Ga2O3, (100)-oriented slab, ~12 Å thick, outermost Ga replaced by Al by SCAN -> ionisation energy 7.10 eV
Hf2P3I3 (Pm), sheet, 1 layer by PBE+D3(BJ) (remark: doubtful: the cells may differ in a second way, such as a distortion that only some of them made, so their differences needn't come from the stated change) -> nearest-neighbor distance averaged over all atoms 2.630 Å
chalcopyrite AgGaS2(110) surface, 8.0 Å thick film by PET-OMAD-S+D3(BJ) (machine-learned potential) -> E_surf 0.68 J/m^2
ordered SnGe2PbSe0.5S3.5 (Cm) by PET-OMat-S (machine-learned potential) (remark: doubtful: it includes the strain energy of another functional's geometry) -> E_form -0.36 eV atom⁻¹
Cs2CdCl2F2 (I4/mmm) by DFT-PBE -> second-order elastic constant C44 5.77 GPa, Hill-averaged Poisson ratio 0.333, polycrystalline P-wave velocity 2.853 km s⁻¹, aggregate shear-wave velocity VS 1.427 km s⁻¹, Debye temperature (elastic) 152.4 K, ω_max(Γ) of the simulation cell 342.9 1/cm
β-Y2Si2O7(110) surface (C2/m), 5.4 Å thick film by HSE03 -> ionisation energy 7.07 eV
BaClBr(100) surface (P4/nmm), 9.9 Å thick film by rev-vdW-DF2 -> electron affinity 2.44 eV
CdZn2O3 (P3m1), Sn substituting for Cd, 1 in 4 by PBE+D3(BJ) (remark: doubtful: it includes the strain energy of another functional's geometry) -> substitutional energy -0.66 eV
gray selenium (Se), Bi on a lattice site, +1.6% biaxial strain in the (0001) plane, 1/27 doping by DFT-HSE06 (remark: doubtful) -> cell spin magnetic moment 1 Bohr magnetons
TiTaAl2 (Cmmm), Mo-for-Ta substitution, 1 of 9 replaced by DFT-PBEsol -> mean density of states in a window of roughly ±0.4 eV centred on EF 0.624 states/eV per atom
ordered Ge0.5Si2.5P2N2 (Pm) by DFT-PBE (remark: doubtful: the cell and its end members may not have kept one structure) -> energy relative to the composition-weighted average of GeSi5N8 and GeSi5P8 in their Pm forms 242.7 meV atom⁻¹
ordered Cd0.5Hg0.5Se0.5Te0.5(11-20) surface (P3m1), 8.8 Å thick film by DFT (LDA) -> ionisation energy 5.58 eV
Sc4AlInN6 (Cmmm) by DFT-r2SCAN -> E_form -1.59 eV atom⁻¹
NbCu(10-10) surface (P6_3/mmc), 6.9 Å thick film by DFT-PBE (remark: doubtful: it includes the strain energy of another functional's geometry) -> E_surf 1.14 J/m^2
B2 PdCu (Pm-3m), (110) surface, 10.7 Å film by DFT-PBE -> nearest-neighbor distance averaged over all atoms 2.596 Å, vertical distance between the film's topmost and bottommost nuclei 8.495 Å, minimum interatomic distance 2.587 Å
ordered AlTe0.5Se0.25S0.25 (P3m1) by HSEsol -> computed band gap Eg 1.47 eV
GeBi2Te4 (R3m), two-dimensional (2D) nanosheet, 1L nanosheet by DFT-r2SCAN (remark: doubtful) -> electron affinity 4.11 eV
KNa2SbS4(001) surface (I-42m), 11.7 Å thick film by HSE06@PBE -> computed band gap Eg 3.32 eV
4H-ZnS, neutral S vacancy (site 2 of 2), 32-atom simulation cell, +1.6% equibiaxial strain parallel to (0001) by HSE06@PBE -> computed widest DOS gap near the Fermi level EF 2.220 eV, computed HOMO-LUMO gap 2.220 eV; vs measured: undoped ZnS (4H, P63mc): band gap 3.85 eV
CuAuSn (I4/mmm), (001) surface, 6.5 Å film by DFT-PBEsol -> work function φ 4.45 eV
FeI2 (P-3m1), sheet, 1 layer by rVV10 -> computed band gap Eg 0.00 eV
GaS (R-3m), two-dimensional (2D) nanosheet, number of layers: 3 by PBE+D3(BJ) -> ionisation energy 5.79 eV; vs measured: GaS (P63/mmc): ionisation energy 6.5 eV (ultraviolet photoemission in ultrahigh vacuum)
GeSi2C2Sn (P3m1), Sb substituting for Ge, 1 in 9 by DFT-PBE -> unit-cell edge length a 3.532 Å, c 8.860 Å, average distance from the dopant site to its 3 nearest neighbors 2.470 Å, relative variation of the volume per atom 0.937 %
InSbSeTe2 (Imm2) by LAK -> computed band gap Eg 0.00 eV
Hg2ZnSTe2 (Imm2), (010) surface, 6.6 Å film by DFT-PBEsol -> nearest-neighbor distance averaged over all atoms 2.575 Å, vertical distance between the film's topmost and bottommost nuclei 4.989 Å, minimum interatomic distance 2.379 Å
ZrSn2Se6, two-dimensional (2D) nanosheet by rSCAN (remark: doubtful: it includes the strain energy of another functional's geometry) -> E_form -0.76 eV atom⁻¹
CdSe, (110)-oriented slab, ~8 Å thick, outermost Se replaced by Te by DFT-PBEsol -> nearest-neighbor distance averaged over all atoms 2.775 Å, thickness d from the bottommost to the topmost atom 6.772 Å, nearest-neighbour separation between a substitutional atom and the host film 2.892 Å
VSiC2(11-20) surface (P3m1), 4.7 Å thick film by DFT-PBE -> mean density of states in a window of roughly ±0.2 eV centred on EF 0.375 states/eV per atom
Na2Li2ScNbN4 (Pm) by PET-OMat-S (machine-learned potential) (remark: doubtful: the cell and its end members may not have kept one structure) -> energy relative to the composition-weighted average of Li4ScNbN4 and Na4ScNbN4 in their P2/m forms 14.73 meV atom⁻¹
WNbS2Se2 (P-6m2) by GFN1-xTB (tight binding) -> mean density of states in a window of roughly ±0.4 eV centred on EF 0.583 states/eV per atom
Ag5HgSn2 (Pm), Pb-for-Ag substitution (site 5 of 5), x_Pb = 5% by DFT-PBEsol -> mean density of states in a window of roughly ±0.4 eV centred on EF 0.302 states/eV per atom
ordered Sn0.5Ge0.5S0.5Se1.5 (P3m1), neutral interstitial S, 24-atom supercell, elemental reference states by PET-MAD-S 1.6+D3(BJ) (machine-learned potential) (remark: doubtful: the cell, or its vacuum, may be too small for this result) -> defect formation energy 0.50 eV